Computed values

| formula | space group | system | theory | remark | volume [Å³ per atom] | measured |
|---|---|---|---|---|---|---|
| zinc disulfide (ZnS2) | Pa-3, no. 205 | - | optB86b-vdW | - | 18 | - |
| rutile zinc difluoride | - | using the r²SCAN-relaxed structure | AFQMC | in a supercell of 12 atoms, carried to the infinite crystal by the RPA | 12 | volume 11.56 Å³/atom (293 K, diffraction) |
| rock-salt barium telluride | - | - | r2SCAN meta-GGA | - | 44 | volume 42.62 Å³/atom (diffraction) |
| double perovskite cesium sodium iron chloride | Fm-3m, no. 225 | - | RPBE | - | 32 | volume 27.64 Å³/atom (300 K, diffraction) |
| rock-salt tantalum mononitride | - | - | r2SCAN+rVV10 | - | 11 | TaN (P6/mmm): volume 11.31 Å³/atom (diffraction) |
| dithallium telluride (Tl2Te) | C2/c, no. 15 | - | SCAN | - | 34 | volume 32.68 Å³/atom (293 K, diffraction) |
| Ba2B6O9(OH)4 | P2_1, no. 4 | - | vdW-DF3-opt2 | - | 10 | volume 9.86 Å³/atom (296 K, diffraction) |
| beta-germanium(IV) nitride | - | - | revTPSS | - | 13 | - |
| rock-salt thulium monotelluride | Fm-3m, no. 225 | 4f electrons treated as valence | PBE+U | - | 33 | volume 31.82 Å³/atom (diffraction) |
| lanthanum copper oxyselenide (LaCuOSe) | P4/nmm, no. 129 | - | vdW-DF2 | - | 20 | volume 18.19 Å³/atom (diffraction) |
| LuIr2 | Fd-3m, no. 227 | - | r2SCAN+D3 | - | 17 | volume 17.18 Å³/atom (diffraction) |
| inverse spinel cobalt ferrite | Imma, no. 74 | - | revPBE+D3 | D3 may have made this false | 10 | - |